First-principles data

Compound  Symmetry  Case  Method  Theoretical smallest direct gap [eV]  experimental value
InGaP₂  P3m1  -4.5% equibiaxial strain in (0001), other strain components zero  PBE0  2.646  unstrained Ga0.5In0.5P (alloy, F-43m): band gap = 1.92 eV (298 K, totally disordered alloy, near 1:1 Ga:In)
AlBN₂  Pmc2₁  -  HSE06@PBE  6.081  -
W₃MoS₈  Imm2  (010) plane strained biaxially by -3%  HSE06  1.926  Mo0.25W0.75S2 (alloy, P63/mmc): band gap = 2.27 eV (1 layer, 300 K, scanning tunnelling spectroscopy)
Cs₅RbI₆  P2/m  -  GW (G0W0@PBE)  5.695  -
K₂ZnZrO₄  F4̄3m  -  PBE0@PBE  4.312  -
wurtzite GaAs  -  -  GLLB-SC  0.964  GaAs (F-43m): band gap = 1.43 eV (bulk)
MgGeO₂  Cm  P = 2 GPa  HSE06@PBE  2.630  -
TlAg₃Se₂  C2/m  (001) plane strained biaxially by -2.4%  LAK  0.992  -
ZnSO4  Pnma  +0.8% uniaxial strain along [010]  AM05  4.323  -
SiGe₂N₄  P2₁/m  (010) plane strained biaxially by +3%  HSE06@PBE  3.639  -
Cs4WTeO6  P3  +4.5% shear strain between [1-100] and [11-20]  LDA  2.137  -
LiF  Fm3̄m  ε_[001] = +1%, uniaxial  PBEsol+D3  9.151  unstrained LiF (rock salt, Fm-3m): band gap = 13.7 eV (mostly low-temperature values)
Pb₂ZrTiO₆  Pmm2  -  r2SCAN  2.725  -
GaAl5Sb3As3  Pm  +0.5% uniaxial strain along [001]  PBEsol  0.490  -
Ga₃PAs₂  P3m1  -  HSE06  1.385  -
Ruddlesden–Popper KLaTiO₄  -  P = 2.5 GPa  LDA  2.582  KLaTiO4 (P4/nmm) at ambient pressure: band gap = 4.09 eV (powder)